Simulation summary

zinc-blende GaSb (F-43m), Ta substituting for Ga, 6.25% Ta | HSE06 (remark: doubtful: differences from other cells or methods may come from unequal k-meshes, smearings or other settings) | computed maximum bandgap in the neighbourhood of the Fermi energy: 0.783 eV | computed occupied-unoccupied gap: 0.783 eV [experiment: undoped GaSb (zinc blende, F-43m): band gap = 0.72 eV (300 K, optical absorption)]
MgZn6Se7 (R3m) | HSE06 | computed maximum bandgap in the neighbourhood of the Fermi energy: 2.501 eV | computed occupied-unoccupied gap: 2.501 eV
orthorhombic Ag<sub>3</sub>PS<sub>4</sub> (Pmn2<sub>1</sub>), Sb-on-P substitution, 1 of 4 replaced | HSE06 | computed maximum bandgap in the neighbourhood of the Fermi energy: 1.881 eV | computed occupied-unoccupied gap: 1.881 eV [experiment: undoped Ag3PS4 (Pmn21): band gap = 2.43 eV (powder, diffuse reflectance)]
rhombohedral Na<sub>4</sub>CdAs<sub>2</sub> (R-3m), Sn-on-As substitution, 1 of 14 replaced | Hartree-Fock (remark: doubtful) | computed maximum bandgap in the neighbourhood of the Fermi energy: 5.433 eV | computed occupied-unoccupied gap: 5.433 eV